First-principles data

compound & space group & case & method & remark & result & experimental value \\
\hline
InGa$_3$Se$_3$S & No. 156 & +0.5% uniaxial strain parallel to [0001] & PBE+D3(BJ) & - & hole mass (harmonic mean over directions) 0.246 m_e & - \\
HfVN$_2$ & No. 123 & - & PET-OMat-S (machine-learned potential) & not the ground state; without LO-TO splitting & highest zone-center phonon 535 cm⁻¹ & - \\
Al$_3$AsSb$_2$ & No. 119 & - & DFT (LDA) & without LO-TO splitting & highest zone-center phonon 354 cm⁻¹ & - \\
CaHfMoO$_6$ & No. 216 & - & DFT-PBE & without LO-TO splitting & highest zone-center phonon 921 cm⁻¹ & - \\
Hf3Si3N8 & Imm2 & - & DFT (LDA) & - & theoretical band gap 1.51 eV & - \\
HfMoN$_2$ & No. 123 & - & MACE-MPA-0 (machine-learned potential) & - & volume 11.1 Å³ per atom & - \\
HfZrSe$_2$Te$_2$ & No. 164 & - & rSCAN & doubtful: it includes the strain energy of another functional's geometry & formation energy -1.27 eV per atom & - \\
In$_2$GaAlO$_6$ & No. 187 & - & DFT-PBEsol & - & elastic constant C33 298.1 GPa; elastic constant C44 101.9 GPa; Poisson's ratio (Hill average) 0.310; longitudinal speed of sound in a polycrystal 6.972 km/s; transverse speed of sound in a polycrystal 3.657 km/s; elastic Debye temperature 543.3 K & - \\
BiRuFe$_2$O$_6$ & No. 146 & 5 GPa & DFT-PBEsol & not the ground state & magnetic moment 0.70 μB per atom & - \\
CdInGaSe4 & I-4 & - & DFT-PBE & - & volume 28.4 Å³ per atom & - \\
TaNbO$_5$ & No. 10 & - & DFT-PBEsol & - & volume 13.8 Å³ per atom & - \\
Hf3SnO8 & Amm2 & - & DFT-PBEsol & - & density 9.846 g/cm³; mean distance to the nearest neighbour 2.040 Å; lattice constant a 3.539 Å; lattice constant b 7.156 Å; lattice constant c 10.42 Å; mean distance from the Sn site to its 4 nearest neighbours 2.052 Å & - \\
rutile TiO2 & P42/mnm & -1.6% uniaxial strain along [001] & PBE+D3(BJ)-ATM & - & volume 10.4 Å³ per atom & unstrained TiO2 (P42/mnm): volume = 10.39 Å³/atom (300 K, diffraction) \\
Ga2B3N3P2 & Cm & at 10 GPa & DFT-PBE & - & volume 10.0 Å³ per atom & - \\
ordered Cd$_{0.5}$Zn$_{0.5}$Te & No. 166 & - & vdW-DF-cx & - & formation energy -0.20 eV per atom & - \\
NbCrN2 & Pmm2 & +1.2% uniaxial strain along [001] & WC & - & volume 9.4 Å³ per atom & - \\